Computed values

When Cd5BeS5Se (Cm) is calculated with PET-OMat-S+D3(BJ) (machine-learned potential) (remark: without LO-TO splitting), the highest zone-center phonon is 519 cm⁻¹.
We ran optB88-vdW on Ga4Al3P4As3 (Imm2) (remark: doubtful: it includes the strain energy of another functional's geometry) and found that its formation energy is -0.51 eV per atom.
We ran LDA on intermetallic Fe₄PtPdNi₂ (Cmmm) (P = 5 GPa) (remark: doubtful) and found that its magnetocrystalline anisotropy (positive for an easy axis) is -0.044 meV/atom and its magnetocrystalline anisotropy per volume (positive for an easy axis) is -0.617 MJ/m³.
We ran r2SCAN on intermetallic YPd₅Al₄ (P4/mmm) (+1.5% axial strain along [100] at fixed cross-section) and found that its mean distance to the nearest neighbour is 2.678 Å, its shortest distance from Pd to its first shell of neighbours is 2.613 Å and its longest distance from Pd to its first shell of neighbours is 3.155 Å.
When WPd4 (I4/m) is calculated with EAM (force field), the bulk modulus is 159 GPa.
When the chromium cadmium carbide Cr₂CdC (Cm) (moments aligned ↑↑↓) is calculated with HISS (remark: doubtful), the volume is 14.3 Å³ per atom.
We ran HSE06 on ordered Hg₀.₂₅Cd₀.₇₅S₀.₈₇₅Se₀.₁₂₅ (P3m1) and found that its calculated smallest direct gap is 1.290 eV and its median energy of the optical transitions is 6.175 eV.
Experiment gives MgTe (F-43m) a band gap of 3.67 eV (2 K). When magnesium telluride (MgTe) (P3̄m1) is calculated with GLLB-SC, the calculated smallest direct gap is 4.068 eV.